* trigonal HfLi2N2 (space group P-3m1): PW91 volume 10 Å³ per atom
* Sr4Ti2NbSnO12 (space group I4/mmm): PBE volume 13 Å³ per atom
* CdFeO2 (space group I4122): r²SCAN (remark: doubtful) volume 14 Å³ per atom
* tetragonal Ba4Cl4FH3 (space group I-42m): PET-MAD-S 1.6 (machine-learned potential) volume 23 Å³ per atom
* rhombohedral O3Rb2Sn2 (space group R-3m): MACE-MPA-0 (machine-learned potential) volume 25 Å³ per atom [experiment: volume 23.07 Å³/atom (diffraction)]
* trigonal AlCuNi (space group P3m1): PET-OMat-S (machine-learned potential) volume 12 Å³ per atom
* orthorhombic B2Nb (space group Cmmm): PBEsol volume 9 Å³ per atom
* orthorhombic N5Ti2VZr2 (space group Immm): PBE (remark: not the ground state) volume 11 Å³ per atom
* natroxalate (CNaO2): PBEsol volume 12 Å³ per atom [experiment: volume 11.92 Å³/atom (295 K, diffraction)]
* rutile TiO2 (space group P42/mnm): PBE volume 11 Å³ per atom [experiment: volume 10.41 Å³/atom (diffraction)]
* monoclinic HfMg2O10Ti2Zr (space group Cm): r²SCAN volume 12 Å³ per atom
* tetragonal AlBi3Ga2 (space group I-4m2): MACE-MPA-0 (machine-learned potential) volume 33 Å³ per atom